* InBPAs (P3m1): PBE atomic volume 18.6 A^3/atom
* Cs2RbNiF5 (P4/mbm): PBE+U atomic volume 23.1 A^3/atom
* wurtzite HgS (P63mc), -1.2% uniaxial strain along [11-20]: BLYP atomic volume 28.9 A^3/atom [experiment: unstrained HgS (F-43m): volume 25.05 Å³/atom (diffraction)]
* 3C-gallium(III) phosphide, biaxial ε∥ = -2%, (001) plane: GFN1-xTB (tight binding) atomic volume 22.0 A^3/atom [experiment: unstrained GaP (F-43m): volume 20.24 Å³/atom (diffraction)]
* PbCdS2 (R3m), at 2 gigapascals: PBE atomic volume 29.2 A^3/atom
* Ba2ZrSnO6 (P4/mmm), at 12 GPa: rigid-ion Morse (force field) atomic volume 13.5 A^3/atom
* Nb4C3Al (P63/mmc): PET-OMat-S (machine-learned potential) atomic volume 13.2 A^3/atom
* Sn4Ge3 (C2/m): r2SCAN atomic volume 25.3 A^3/atom
* PtNi3Si4 (Cmc21), -1.6% axial strain in the [010] direction: WC atomic volume 12.7 A^3/atom
* SnAl7 (P4/mmm): r2SCAN atomic volume 17.4 A^3/atom
* ordered Mg0.75Zn0.25O (Pm-3m): PBEsol atomic volume 9.7 A^3/atom
* CoNi2Si6 (I4/mmm), biaxial ε∥ = -1%, (110) plane: GFN1-xTB (tight binding) (remark: doubtful: it relaxed to a cell whose proportions differ from the given one's by over 8%) atomic volume 14.5 A^3/atom
* HfTaSi2 (Pmm2), at 2.5 gigapascals: r2SCAN atomic volume 16.2 A^3/atom
* zincblende Sn0.5Ge0.5, at 4 gigapascals: PBEsol atomic volume 26.7 A^3/atom
* HfZrTi2O8 (Cm), -3% axial strain in the [010] direction: r2SCAN atomic volume 13.1 A^3/atom
* ZnTiPt2 (Fm-3m): PBE atomic volume 15.3 A^3/atom